Calculated properties

Ge₃Hf₃N₈ (R-3m) was studied in SevenNet-l3i5 (machine-learned potential), where its isotropic shear modulus μ (Hill approximation) equals 103.2 GPa, its Young's modulus E in the Hill approximation equals 260.7 GPa, its elastic constant C11 equals 332.3 GPa, its elastic constant C12 equals 107.4 GPa, its elastic constant C13 equals 108.2 GPa and its elastic constant C33 equals 340.9 GPa.
BeCdSi2P4 (I-4) (at 4 GPa) was studied in PBE, where its (V − V_0)/V_0 equals -4.291 %.
Ba₂O₆SnTi (Amm2) (+0.8% uniaxial deformation along [100]) was studied in PBEsol, where its elastic strain energy equals 0.557 meV per atom and its axial stress under uniaxial loading (tensile positive) equals 1.810 GPa.
Within PET-MAD-S 1.6 (machine-learned potential), wurtzite InSb (P63mc) is found to have a bulk elastic modulus of 44 GPa. Experimentally, InSb (zincblende, F-43m) has a bulk modulus of 48 GPa (low-temperature limit).
Within PBE, InGaN2 (P3m1) (at 8 GPa) (remark: without LO-TO splitting) is found to have a highest phonon wavenumber at q = 0 (without LO–TO splitting) of 668 cm⁻¹.
Within AM05, HfZr2NbO8 (P-4m2) (-3% biaxial strain in the (110) plane) is found to have a computed E_g of 0.00 eV.
CdZnO2 (P-4m2) (-1.5% uniaxial strain along [100]) was studied in PBE, where its elastic strain energy equals 0.873 meV per atom and its axial stress under uniaxial loading (tensile positive) equals -1.238 GPa.
hcp Ag (initial structure: hcp) was studied in PBE, where its density of states within about 0.2 eV of the Fermi energy equals 0.293 states/eV per atom, its average band velocity magnitude at E_F equals 13.12 10⁵ m/s and its E − E_fcc equals 0.65 meV per atom.
A sheet of In4TeSe2S was studied in PBE, where its orientationally averaged effective hole mass (harmonic average) equals 0.262 mₑ.
Al₂NP (Pmc2₁) was studied in PET-MAD-S 1.6 (machine-learned potential), where its lowest zone-centre optic mode frequency (negative when imaginary) equals 150.9 cm⁻¹.
Within WC, Mg₄SeTe₃ (P-4m2) is found to have a computed E_g of 2.08 eV.
Within r²SCAN, WHfS2Se2 (Pm) is found to have a density of states within about 0.4 eV of the Fermi energy of 0.443 states/eV per atom.
Within MS2, CoRh (P-6m2) (-2% biaxial strain parallel to (0001)) is found to have a density of states within about 0.2 eV of the Fermi energy of 0.970 states/eV per atom, an average band velocity magnitude at E_F of 4.074 10⁵ m/s, a DOS spin polarization near E_F of -45.03 % and a maximum site-projected spin moment of 2.091 μB.
Within SevenNet-0 (machine-learned potential), Ge3HfF10 (Pmmm) is found to have a mean atomic volume of 12.3 A^3/atom.
Within MACE-MPA-0 (machine-learned potential), Si₉Sn (R3m) is found to have a bulk elastic modulus of 79 GPa.
Within SevenNet-l3i5 (machine-learned potential), Cr₂Ge₆Ti (C222) (remark: without LO-TO splitting) is found to have a highest phonon wavenumber at q = 0 (without LO–TO splitting) of 287 cm⁻¹.
Within PBE, MnTe (P6₃/mmc) (-0.5% biaxial strain parallel to (0001)) is found to have a maximum site-projected spin moment of 4.501 μB, an elastic strain energy of 0.365 meV per atom and an average of the two in-plane principal stresses (tension taken as positive) of -0.442 GPa. As measured, MnTe (P63/mmc) has an ordered moment of 4.62 μB (for Mn, at 2 K, by neutron diffraction, on a single crystal).
Within PBE, Br₅Cl₅Cs₂Sn₄ (Cm) (-1.2% uniaxial deformation along [100]) is found to have a maximum distance from Cs to its first-shell neighbors of 3.981 Å and a mean ε_trans of 0.215 %.
Within PET-MAD-S 1.6 (machine-learned potential), AsGaInSb (R3m) is found to have a ΔH_f of -0.32 eV per atom.
Hf3TiO8 (Immm) (-1.5% uniaxial strain along [100]) was studied in PET-OMat-S (machine-learned potential), where its mean atomic volume equals 12.1 A^3/atom.
AgBrFNa (R3m) was studied in PBEsol, where its electron band mass equals 0.34 mₑ.
Co₃Fe₃Pd (R3) was studied in LDA, where its computed E_g equals 0.00 eV.
LiC (Immm) was studied in PBEsol, where its mean atomic volume equals 11.6 A^3/atom. As measured, it has a volume of 11.99 Å³/atom (diffraction).
SeTe₃Zn₄ (P-4m2) was studied in MS2 (remark: doubtful: it includes the strain energy of another functional's geometry), where its ΔH_f equals -0.45 eV per atom.
InS₂Se₂V (Cm) (+2.25% uniaxial deformation along [001]) was studied in PBE+D3(BJ), where its maximum distance from S to its first-shell neighbors equals 2.709 Å and its mean ε_trans equals -0.460 %.
Mo3Ru3Al5 (Cm) (+2.4% biaxial strain in the (001) plane) was studied in PBEsol, where its cell length a equals 9.010 Å, its lattice parameter b equals 3.957 Å, its unit-cell edge length c equals 9.481 Å, its ρ equals 7.403 g cm⁻³, its mean NN distance equals 2.581 Å and its minimum distance from Ru to its nearest neighbors equals 2.519 Å.
Co₅Ru (Amm2) (-1.5% biaxial strain parallel to (100)) was studied in SevenNet-l3i5 (machine-learned potential), where its elastic strain energy equals 6.584 meV per atom and its average of the two in-plane principal stresses (tension taken as positive) equals -6.281 GPa.
Within GW (G0W0 from PBE), In₂MgO₆Si (P-6m2) is found to have a computed E_g^dir of 1.663 eV.
6H-CSi was studied in GFN1-xTB (tight binding), where its electron band mass equals 0.61 mₑ. Experiment gives it an electron mass of 0.61 m_e (6H).
Within PBE+D3, Bi₄IO₄P (C2/m) is found to have an isotropic shear modulus μ (Hill approximation) of 32.06 GPa and a Young's modulus E in the Hill approximation of 78.77 GPa.
Within PBE, CoMn₃ (P4/mmm) (remark: doubtful) is found to have a magnetic moment per atom of 1.45 μ_B/atom.
O₄SiSn (P2₁) (under an applied pressure of 6 GPa) was studied in SevenNet-0 (machine-learned potential), where its mean atomic volume equals 12.2 A^3/atom.